| Compound | Space group | Theory | Remark | Result | lab value |
|---|---|---|---|---|---|
| monoclinic YTiNb | Pm, no. 6 | DFT (r2SCAN) | - | largest atomic moment 0.92 μB; magnetisation 0.00 T; size of the spin polarisation at Fermi level 0.00 %; lead of parallel spins over the best other order -30 meV per magnetic atom | - |
| tetragonal Ni2HfO4 | P41, no. 76 | r²SCAN+U | - | largest atomic moment 1.67 μB; magnetisation 0.00 T; lead of parallel spins over the best other order -11 meV per magnetic atom | - |
| TiNb2Mn4Al | P4/mmm | DFT (r2SCAN) | - | largest atomic moment 3.02 μB; magnetisation 0.74 T; size of the spin polarisation at Fermi level 9 % | - |
| Sc2Ta2N | C2/m | DFT (r2SCAN) | - | largest atomic moment 0.65 μB; magnetisation 0.00 T; size of the spin polarisation at Fermi level 0.00 %; lead of parallel spins over the best other order -11 meV per magnetic atom | - |
| rhombohedral GeTa2Te6 | R-3m, no. 166 | r²SCAN+rVV10 | - | largest atomic moment 0.47 μB; magnetisation 0.00 T; size of the spin polarisation at Fermi level 0.00 %; lead of parallel spins over the best other order -10 meV per magnetic atom | - |
| tetragonal LaCuTc2O6 | P42/nmc, no. 137 | r²SCAN+U | - | largest atomic moment 1.49 μB; magnetisation 0.00 T; lead of parallel spins over the best other order -178 meV per magnetic atom | - |
| orthorhombic KLaTc2O6 | Pmn21, no. 31 | hybrid DFT (HSE06) | - | largest atomic moment 1.58 μB; magnetisation 0.00 T; lead of parallel spins over the best other order -275 meV per magnetic atom | - |
| CoSnGe | P21 | DFT (r2SCAN) | - | largest atomic moment 1.09 μB; magnetisation 0.01 T; size of the spin polarisation at Fermi level 58 %; lead of parallel spins over the best other order -39 meV per magnetic atom | - |
| orthorhombic FeMo3O6 | Iba2, no. 45 | r²SCAN+U | the magnetic order is undecided | largest atomic moment 3.47 μB; magnetisation 0.00 T; lead of parallel spins over the best other order -25 meV per magnetic atom | - |
| Ba2LuO5 | P-1 | DFT (r2SCAN) | the magnetic order is undecided | largest atomic moment 0.27 μB; magnetisation 0.04 T; size of the spin polarisation at Fermi level 70 %; lead of parallel spins over the best other order 0.0 meV per magnetic atom | - |
| La2CoSb3 | Pnma | r²SCAN+rVV10 | - | largest atomic moment 1.72 μB; magnetisation 0.00 T; size of the spin polarisation at Fermi level 0.00 %; lead of parallel spins over the best other order -29 meV per magnetic atom | - |
| orthorhombic Mg4Mn3Ga3 | Pmna, no. 53 | DFT (r2SCAN) | - | largest atomic moment 3.57 μB; magnetisation 0.00 T; size of the spin polarisation at Fermi level 0.00 %; lead of parallel spins over the best other order -42 meV per magnetic atom | - |
| monoclinic MgMoCo | Pm, no. 6 | DFT (r2SCAN) | the magnetic order is undecided | largest atomic moment 1.98 μB; magnetisation 0.43 T; size of the spin polarisation at Fermi level 30 %; lead of parallel spins over the best other order 3 meV per magnetic atom | - |
| triclinic BaCr2SnS5 | P-1, no. 2 | DFT (r2SCAN) | the magnetic order is undecided | largest atomic moment 2.80 μB; magnetisation 0.32 T; lead of parallel spins over the best other order 0.0 meV per magnetic atom | - |
| triclinic Ni2WO5 | P-1, no. 2 | r²SCAN+rVV10 | - | largest atomic moment 1.62 μB; magnetisation 0.00 T; lead of parallel spins over the best other order -13 meV per magnetic atom | - |
| NiMo2N3 | P63/mmc | DFT (r2SCAN) | the magnetic order is undecided | largest atomic moment 1.37 μB; lead of parallel spins over the best other order -0.5 meV per magnetic atom | - |
| orthorhombic lanthanum orthoferrite | Pnma, no. 62 | hybrid DFT (HSE06) | - | largest atomic moment 3.97 μB; magnetisation 0.00 T; lead of parallel spins over the best other order -214 meV per magnetic atom | ordered moment = 3.77 μB (powder, for Fe, time-of-flight neutron diffraction), saturation magnetisation = 0.008294 T (weak ferromagnetism of canted antiferromagnet) |
| tetragonal Sc4ZrN2 | I4/mmm, no. 139 | DFT (r2SCAN) | - | largest atomic moment 0.43 μB; magnetisation 0.00 T; size of the spin polarisation at Fermi level 0.00 %; lead of parallel spins over the best other order -20 meV per magnetic atom | - |
| CrRhSn2 | R-3m | DFT (r2SCAN) | - | largest atomic moment 3.04 μB; magnetisation 0.00 T; size of the spin polarisation at Fermi level 0.00 % | - |
| monoclinic Mn2WO7 | P21/c, no. 14 | r²SCAN+U+rVV10 | - | largest atomic moment 2.51 μB; magnetisation 0.00 T; lead of parallel spins over the best other order -18 meV per magnetic atom | - |
| tetragonal CsFeO2 | P42/mnm, no. 136 | r²SCAN+U | - | largest atomic moment 3.70 μB; magnetisation 0.00 T; lead of parallel spins over the best other order -301 meV per magnetic atom | CsFeO2 (Pbca): ordered moment = 3.9 μB (for Fe, neutron powder diffraction) |
| monoclinic Ag2BiGeO5 | P21/c, no. 14 | r²SCAN+rVV10 | - | largest atomic moment 0.42 μB; magnetisation 0.00 T; lead of parallel spins over the best other order -7 meV per magnetic atom | - |
| orthorhombic LiMnOs3 | Pbcm, no. 57 | DFT (r2SCAN) | - | largest atomic moment 3.64 μB; magnetisation 0.00 T; size of the spin polarisation at Fermi level 0.00 %; lead of parallel spins over the best other order -138 meV per magnetic atom | - |
| monoclinic TiTa2O6 | C2/m, no. 12 | r²SCAN+U | - | largest atomic moment 0.66 μB; magnetisation 0.00 T | - |